Simulation summary

HSE06+D3(BJ) run on S3 Se1 Zr2 (Pm, monoclinic) finished: calculated smallest direct gap = 1.688 eV
PET-MAD-S 1.6 (machine-learned potential) run on Al1 As2 In7 Sb6 (Pm, monoclinic) (remark: without LO-TO splitting) finished: highest phonon wavenumber at q = 0 (without LO–TO splitting) = 321 cm⁻¹
DFT (LDA) run on Nb5WMo4 (P4/mmm) finished: cell volume per atom = 16.1 Å³ per atom
rVV10 run on C7H8S (P21) finished: calculated smallest direct gap = 3.382 eV
PET-OMat-S (machine-learned potential) run on As2 Cr1 (Cmc2₁, orthorhombic) finished: ΘD (elastic) = 407.5 K
DFT (LDA) run on Cl1 O1 V1, two-dimensional structure, +4.8% biaxial strain in its plane finished: net spin moment = 0.67 μB/atom
DFT-HSE06 run on Rh2 S6 Sr1 (P3̄1m, trigonal) (remark: without LO-TO splitting) finished: highest phonon wavenumber at q = 0 (without LO–TO splitting) = 325 cm⁻¹
TPSS run on Cl6 Rb2 Sc1 Tl1 (P4/mmm, tetragonal) finished: density of electronic states g(E) within roughly 0.2 eV on either side of the Fermi level = 0.164 states/eV per atom
DFT-HSE06 run on Be1 Hg3 S1 Te3 (R3m, rhombohedral) finished: calculated energy gap = 0.97 eV
PET-OMat-S (machine-learned potential) run on Hg1 Mg2 S3 (P3m1, trigonal) finished: elastic tensor component C44 = 16.13 GPa, polycrystalline Poisson's ratio ν (Hill average) = 0.347, longitudinal sound velocity vl (polycrystalline) = 4.421 km/s, shear sound speed (polycrystalline) = 2.142 km/s, ΘD (elastic) = 247.2 K
DFT (LDA) run on Ir4 N1 (Pm3̄m, cubic) finished: density of electronic states g(E) within roughly 0.2 eV on either side of the Fermi level = 1.363 states/eV per atom
DFT (LDA) run on Hg1 S1 Se1 Zn1 (R3m, rhombohedral), +3% biaxial strain in the (0001) plane, other dimensions held finished: strain energy per atom = 16.91 meV per atom, average in-plane stress (σxx + σyy)/2 (tensile > 0) = 3.678 GPa
DFT-PBEsol run on Ag4 Se2 Te1 (P1, triclinic), +2% uniaxial strain along [100], other dimensions held finished: density of electronic states g(E) within roughly 0.4 eV on either side of the Fermi level = 0.173 states/eV per atom, strain energy per atom = 1.592 meV per atom, axial stress under uniaxial loading (tensile positive) = 1.135 GPa
SevenNet-l3i5 (machine-learned potential) run on Cr2 V3 (I4/mmm, tetragonal) finished: lowest q = 0 optical phonon frequency ν_opt (minus sign if imaginary) = 131.6 cm⁻¹
MACE-MPA-0 (machine-learned potential) run on Bi4 Mg1 O8 (P1̄, triclinic) finished: cell volume per atom = 15.9 Å³ per atom
HSEsol run on As1 La2 N1 (Imma, orthorhombic) (remark: doubtful: it includes the strain energy of another functional's geometry) finished: configurational energy (P4/mmm ordering taken as zero) = -119.5 meV per atom
MACE-MPA-0+D3(BJ) (machine-learned potential) run on Ga2TeSe (P-6m2), P-6m2 order with 0% unlike pairs finished: cell volume per atom = 26.9 Å³ per atom
DFT-r2SCAN run on K2 Pb2 Rb2 Si1 Sn1 (Amm2, orthorhombic) finished: ρ = 4.036 g/cc, mean nearest-neighbor separation = 3.166 Å, unit-cell edge length a = 7.456 Å, lattice parameter b = 11.04 Å, c-axis length = 8.100 Å, mean bond length between the Pb site and its 2 nearest neighbours = 2.831 Å
DFT-PBEsol run on RbYbBr3 (Pm-3m) finished: cell volume per atom = 34.4 Å³ per atom
DFT-HSE06 run on Ag2 Co1 Ge1 Se4 (Pmn2₁, orthorhombic), spins up-down-up-down finished: net spin moment = 0.00 μB/atom
vdW-DF3-opt2 run on Mo1 N1 Ta1 (P4/nmm, tetragonal) finished: density of electronic states g(E) within roughly 0.2 eV on either side of the Fermi level = 0.270 states/eV per atom
CHGNet 0.3.0+D3(BJ) (machine-learned potential) run on β-acetonitrile (C2H3N) (Cmc21), +1.5% uniaxial strain along [010] finished: cell volume per atom = 9.9 Å³ per atom; vs experiment: unstrained C2H3N (Cmc21): volume = 10.74 Å³/atom (206 K, diffraction)
DFT-HSE06 run on Mg4 Rb1 Sb3 (P4/mmm, tetragonal), -0.5% uniaxial strain along [001] finished: electron effective mass m* = 0.36 m0
DFT (LDA) run on β-BeO, -1% uniaxial strain along [100] finished: electron effective mass m* = 0.61 m0
mBJ run on Cu1 I5 Na4 (R3̄m, rhombohedral) (remark: doubtful) finished: mh* (harmonic average over directions) = 2.764 m0
MACE-MPA-0 (machine-learned potential) run on Fe4 Mn1 Ni4 Pt3 (Pmmm, orthorhombic) finished: G_VRH = 88.49 GPa, aggregate Young's modulus Y (VRH) = 229.1 GPa, polycrystalline Poisson's ratio ν (Hill average) = 0.295, longitudinal sound velocity vl (polycrystalline) = 5.075 km/s, shear sound speed (polycrystalline) = 2.738 km/s, ΘD (elastic) = 388.2 K
DFT (LDA) run on InPd4NiSn2 (Amm2) finished: calculated energy gap = 0.00 eV
N12-SX run on Ba1 O4 Pd2 (P2₁/m, monoclinic) finished: calculated smallest direct gap = 2.436 eV
MS2 run on Ba1 Hf1 N2 (P4/nmm, tetragonal) (remark: doubtful) finished: mh* (harmonic average over directions) = 0.496 m0
DFT-PBEsol run on CrPd5Cu2 (I4/mmm) (remark: not the ground state) finished: density of electronic states g(E) within roughly 0.2 eV on either side of the Fermi level = 1.018 states/eV per atom, degree of spin polarisation around EF = 41.52 %, G_VRH = 68.95 GPa, aggregate Young's modulus Y (VRH) = 184.3 GPa, elastic tensor component C11 = 258.0 GPa, elastic tensor component C12 = 142.0 GPa
MACE-MPA-0 (machine-learned potential) run on RuO2 (Pa-3) finished: longitudinal sound velocity vl (polycrystalline) = 7.725 km/s, shear sound speed (polycrystalline) = 3.961 km/s, ΘD (elastic) = 612.6 K; vs experiment: RuO2 (P42/mnm): Debye temperature = 587 K (single crystal, calorimetric, T^3 term of specific heat)
r²SCAN+D3(BJ) run on C1 Se1 (Pnma, orthorhombic), at 1 GPa finished: mh* (harmonic average over directions) = 1.520 m0